Computed values

calcite-type CoCO3 by r2SCAN => bulk modulus K 136 GPa; vs experiment: bulk modulus 125 GPa (calcite structure, powder, 300 K, high-pressure energy-dispersive XRD)
chalcopyrite MgSiAs2(1 1 0) by r2SCAN => ΔE_ads of undissociated H2 at the r²SCAN level -0.12 eV
Ba1 O3 (No. 41) by a search for surface states (r2SCAN) (remark: may differ on a face or cut of like energy) => calculated surface Eg with a semi-local functional 2.85 eV
Ca2 Pd3 Pr1 (No. 65) by r2SCAN+rVV10 => bulk modulus K 67 GPa
B2 Cr1 Dy1 O6 (No. 148) by r2SCAN+U => elastic shear modulus 79 GPa, Young's modulus of elasticity 208 GPa
Ba2 Hf1 O6 Ti1(0 0 1) (No. 99) by r2SCAN+rVV10 (remark: may be polar) => surface energy γ 1.48 J/m2
Lu7InW8O32 (C2) by r2SCAN+U => net magnetization 0.00 μB per atom
C4 Sc5 Zr1(1 1 -1) (No. 12) by r2SCAN => surface energy γ 1.34 J/m2